Compound	Symmetry	Functional	Remark	Enthalpy of formation [eV per atom]	expt.
δ-TiCu	#123	DFT (LDA)	doubtful: it includes the strain energy of another functional's geometry	-0.1	TiCu (P4/nmm): formation enthalpy -19.2 kJ/mol, or -0.0995 eV/atom (powder, high-temperature calorimetry)
TaMo2	I4/mmm	DFT-PBEsol	-	-0.2	-
BiScAl$_{2}$N$_{4}$	#166	DFT-PBE	doubtful: it includes the strain energy of another functional's geometry	-0.8	-
Ga2NP	P3m1	PET-OMAD-S (machine-learned potential)	-	-0.2	-
BaGe2	P-3m1	DFT (LDA)	-	-0.6	-
NbWCo6	P-6m2	MACE-MPA-0 (machine-learned potential)	-	-0.1	-
TaNiSi	#216	DFT-PBEsol	-	-0.4	-
WSiC$_{2}$	#115	rSCAN	doubtful: it includes the strain energy of another functional's geometry	0.4	-
BeCdSSe	#156	MACE-MPA-0 (machine-learned potential)	-	-0.6	-
TaCo$_{2}$Ag	#123	MACE-MPA-0 (machine-learned potential)	-	0.1	-
B$_{3}$N$_{2}$Sb	#119	DFT-PBEsol	-	0.0	-
HfZrNi4Si4	Cmmm	DFT (LDA)	-	-0.9	-
BaSrAl$_{8}$	#65	DFT (LDA)	-	-0.3	-
TaMoCO	P3m1	DFT-r2SCAN	-	-0.9	-
InGa$_{2}$AlP$_{4}$	#121	PET-OMat-S (machine-learned potential)	-	-0.4	-
BeZnS2	P-4m2	DFT-PBE	-	-0.9	-